Computed values

crystal & symmetry & case & functional & remark & result & experiment \\
\hline
NaAu (sodium auride) & Cmcm & - & hybrid DFT (HSE06) & - & calculated VBM–CBM gap 0.00 eV & - \\
wurtzite gallium(III) phosphide & - & uniaxial [11-20] strain of +1.6%, laterally clamped & DFT (PBEsol) & - & calculated VBM–CBM gap 1.13 eV & GaP (P63mc): band gap = 2.19 eV (nanostructure, film, 10 K, photoluminescence excitation) \\
HfAg2 & P6/mmm & - & RPA@r2SCAN & - & formation energy per atom 0.08 eV/atom & - \\
O1-nickel dioxide & P-3m1 & - & rVV10 & doubtful: it relaxed to a cell whose proportions differ from the given one's by over 8% & V/N 10.0 Å^3/atom & - \\